With PET-MAD-S 1.6 (machine-learned potential), we obtain for CuO (space group P42/mmc) (+4.5% biaxial strain in the (100) plane, other dimensions held) an E(ε) − E(0) of 54.19 meV atom⁻¹ and an average of the two in-plane principal stresses (tension taken as positive) of 16.52 GPa.
With SevenNet-0 (machine-learned potential), we obtain for Al₈P₄As₃Sb (space group P3m1) (-1.5% uniaxial deformation along [112̄0]) (remark: without LO-TO splitting) a highest optical phonon frequency at Γ of 414 cm-1.
Calculations on beta-divanadium pentoxide (space group P2₁/m) ((001) in-plane biaxial strain of +1.2%) with rVV10 yield a cell volume per atom of 11.8 A^3/atom. In the lab, unstrained V2O5 (Pmmn) shows a volume of 12.65 Å³/atom (diffraction).
With PBEsol, we obtain for KLaSe2 (space group R-3m) an average electron effective mass of 0.61 m0.